| Formula | Space group | System | Theory | Remark | Result | lab value |
|---|---|---|---|---|---|---|
| orthorhombic Ti-Mo-Co-Al compound TiMoCoAl | Pmmm, #47 | +1.5% biaxial strain in the (010) plane | DFT (PBE) | - | lowest Γ-point phonon frequency excluding acoustic modes (imaginary reported as negative) 113.3 cm-1 | - |
| Rb2Mg2SbBi | P4mm | +1% uniaxial strain along [001] | DFT (PBE) | - | lowest Γ-point phonon frequency excluding acoustic modes (imaginary reported as negative) 54.93 cm-1 | - |
| ScInAl2N4 | P2/m | - | PET-MAD-S 1.6 (machine-learned potential) | - | lowest Γ-point phonon frequency excluding acoustic modes (imaginary reported as negative) 175.6 cm-1 | - |
| tetragonal Y2CoNiO6 (yttrium cobalt nickel oxide) | P4mm, #99 | - | SevenNet-0 (machine-learned potential) | - | lowest Γ-point phonon frequency excluding acoustic modes (imaginary reported as negative) -53.27 cm-1 | - |
| hexagonal InAlO3 (indium aluminum oxide) | P63/mmc, #194 | - | DFT (PBE) | - | lowest Γ-point phonon frequency excluding acoustic modes (imaginary reported as negative) 90.58 cm-1; orientationally averaged electronic relative permittivity εr,∞ 3.970; directionally averaged long-wavelength refractive index 1.992; ne − no -0.050 | - |
| manganese(II) bromide | - | two-dimensional crystal, on the lattice of MnCl2 | PBEsol+U | - | lowest Γ-point phonon frequency excluding acoustic modes (imaginary reported as negative) 90.33 cm-1 | - |
| CdI2 | - | sheet, +1.5% biaxial strain in its plane | PET-OMat-S (machine-learned potential) | - | lowest Γ-point phonon frequency excluding acoustic modes (imaginary reported as negative) 45.06 cm-1 | - |
| orthorhombic In2AlN3 (indium aluminum nitride) | Imm2, #44 | - | DFT (PBE) | - | lowest Γ-point phonon frequency excluding acoustic modes (imaginary reported as negative) 104.0 cm-1 | - |
| monoclinic BaClSb | Cc, #9 | +1.5% uniaxial strain along [010], other dimensions held | DFT (PBEsol) | doubtful: a control may not isolate what it is meant to, or may not be quite as described | lowest Γ-point phonon frequency excluding acoustic modes (imaginary reported as negative) 19.55 cm-1 | - |
| rutile tungsten dioxide | P42/mnm, #136 | - | DFT (r2SCAN) | - | lowest Γ-point phonon frequency excluding acoustic modes (imaginary reported as negative) 132.1 cm-1 | - |
| hexagonal B2C2Cd3Sn3 | P-6m2, #187 | - | PET-OMAD-S (machine-learned potential) | - | lowest Γ-point phonon frequency excluding acoustic modes (imaginary reported as negative) -54.80 cm-1 | - |
| ilmenite cadmium titanate | - | +2% biaxial strain in the (0001) plane, other dimensions held | DFT (PBEsol) | - | lowest Γ-point phonon frequency excluding acoustic modes (imaginary reported as negative) 104.6 cm-1; orientationally averaged electronic relative permittivity εr,∞ 5.826; directionally averaged long-wavelength refractive index 2.414; ne − no -0.188 | - |
| Pb3SnTi2O9 | Cm | - | MACE-MPA-0+D3(BJ) (machine-learned potential) | - | lowest Γ-point phonon frequency excluding acoustic modes (imaginary reported as negative) -31.90 cm-1 | - |
| trigonal Ge3Sn | P-3m1, #164 | +1.6% biaxial strain in the (0001) plane, other dimensions held | SevenNet-l3i5 (machine-learned potential) | - | lowest Γ-point phonon frequency excluding acoustic modes (imaginary reported as negative) 34.88 cm-1 | - |
| hexagonal aluminum monoxycarbide | P-6m2, #187 | - | SevenNet-0+D3(BJ) (machine-learned potential) | - | lowest Γ-point phonon frequency excluding acoustic modes (imaginary reported as negative) 278.4 cm-1 | - |
| trigonal Ba2SrO3 (barium strontium oxide) | P-3m1, #164 | - | DFT (PBEsol) | - | lowest Γ-point phonon frequency excluding acoustic modes (imaginary reported as negative) 60.68 cm-1 | - |
| tetragonal Li2OSeZn | P4/mmm, #123 | +2.4% uniaxial strain along [100] | DFT (PBE) | - | lowest Γ-point phonon frequency excluding acoustic modes (imaginary reported as negative) -53.60 cm-1 | - |
| monoclinic Sc5InN6 (scandium indium nitride) | C2/m, #12 | - | PET-MAD-S 1.6+D3(BJ) (machine-learned potential) | - | lowest Γ-point phonon frequency excluding acoustic modes (imaginary reported as negative) 139.7 cm-1 | - |
| trigonal Al2InGaSe6 (aluminum indium gallium selenide) | P-3m1, #164 | - | PET-MAD-S 1.6 (machine-learned potential) | - | lowest Γ-point phonon frequency excluding acoustic modes (imaginary reported as negative) 20.92 cm-1 | - |
| rhombohedral Pt-Cu-Al compound PtCu2Al2 | R3m, #160 | - | EAM (force field) | doubtful: it relaxed to a cell whose proportions differ from the given one's by over 8% | lowest Γ-point phonon frequency excluding acoustic modes (imaginary reported as negative) 49.41 cm-1 | - |
| alpha-PbO2-type germanium dioxide | - | - | DFT (PBE) | - | lowest Γ-point phonon frequency excluding acoustic modes (imaginary reported as negative) 176.9 cm-1; orientationally averaged electronic relative permittivity εr,∞ 4.721; directionally averaged long-wavelength refractive index 2.173 | GeO2 (P42/mnm): electronic permittivity = 4.4 (along c); GeO2 (amorphous): refractive index = 1.607 (at 589 nm) |
| cubic Re-Ni-Bi compound ReNiBi | F-43m, #216 | - | DFT (PBEsol) | doubtful: differences from other cells or methods may come from unequal k-meshes, smearings or other settings | lowest Γ-point phonon frequency excluding acoustic modes (imaginary reported as negative) 110.1 cm-1 | - |
| ScInO3 | R3c | - | PET-OMAD-S (machine-learned potential) | - | lowest Γ-point phonon frequency excluding acoustic modes (imaginary reported as negative) 137.6 cm-1 | - |
| tetragonal Al3As2P | I-4m2, #119 | - | DFT (PBE) | - | lowest Γ-point phonon frequency excluding acoustic modes (imaginary reported as negative) 92.20 cm-1; orientationally averaged electronic relative permittivity εr,∞ 9.064 | - |
| hexagonal manganese selenide | P63/mmc, #194 | at 4 GPa | revPBE | not the ground state; doubtful: it relaxed to a cell whose proportions differ from the given one's by over 8% | lowest Γ-point phonon frequency excluding acoustic modes (imaginary reported as negative) 125.6 cm-1 | - |
| trigonal AgCuBr2 (silver copper bromide) | P3m1, #156 | - | GFN1-xTB (tight binding) | - | lowest Γ-point phonon frequency excluding acoustic modes (imaginary reported as negative) 33.86 cm-1 | - |
| tetragonal Ba2TiNbO6 (barium titanium niobium oxide) | P4/mmm, #123 | - | MACE-MPA-0 (machine-learned potential) | - | lowest Γ-point phonon frequency excluding acoustic modes (imaginary reported as negative) -98.32 cm-1 | - |
| trigonal In3GaS4 (indium gallium sulfide) | P3m1, #156 | - | MACE-MPA-0+D3(BJ) (machine-learned potential) | - | lowest Γ-point phonon frequency excluding acoustic modes (imaginary reported as negative) 25.82 cm-1 | - |
| rhombohedral AsClCsLa | R3m, #160 | - | PET-OMAD-S (machine-learned potential) | - | lowest Γ-point phonon frequency excluding acoustic modes (imaginary reported as negative) 48.31 cm-1 | - |
| hcp Ag | P63/mmc | +2.4% biaxial strain in the (10-10) plane, other dimensions held | SCC-DFTB (tight binding) | - | lowest Γ-point phonon frequency excluding acoustic modes (imaginary reported as negative) 39.33 cm-1 | - |
| orthorhombic TaW2MoSe8 (tantalum tungsten molybdenum selenide) | Pmm2, #25 | - | GFN1-xTB (tight binding) | - | lowest Γ-point phonon frequency excluding acoustic modes (imaginary reported as negative) 18.99 cm-1 | - |
| orthorhombic boron nitride | Fmm2, #42 | - | rev-vdW-DF2 | - | lowest Γ-point phonon frequency excluding acoustic modes (imaginary reported as negative) 744.8 cm-1 | - |